Zr2AgSi [P4/mmm]; r²SCAN+rVV10; calculated E_gap: 0.00 eV
InAl2GaAsSb3 [Pm]; PBEsol (remark: doubtful: the gap is so narrow that the bands may be crossed or inverted); calculated E_gap: 0.13 eV
TaTiGe2Si2 [C2/m]; HSE06; calculated E_gap: 0.00 eV
K2Na2MgZn3P4 [Fmm2], +1% uniaxial strain along [100]; r²SCAN; calculated E_gap: 1.29 eV
TiMoS2Te2 [P-6m2]; HSE06; calculated E_gap: 0.00 eV
HfRh2Ga [I4/mmm]; mBEEF; calculated E_gap: 0.00 eV
InGaP2 [P3m1], at 0.5 GPa; PBEsol; calculated E_gap: 0.64 eV; vs expt.: InGaP2 (alloy, F-43m) at ambient pressure: band gap = 1.9 eV (295 K)
normal spinel magnesium aluminium oxide, -1.6% biaxial strain in the (111) plane; optB88-vdW; calculated E_gap: 5.74 eV
Cd3Zn4Se7 [R3m]; GW (G0W0 from r²SCAN); calculated E_gap: 1.76 eV
pyrite-type SiN2; HSE06; calculated E_gap: 6.73 eV
Hf3Ru2Ga [P4/mmm]; HSE06; calculated E_gap: 0.00 eV
MgGa3 [Pm-3m]; PBEsol; calculated E_gap: 0.00 eV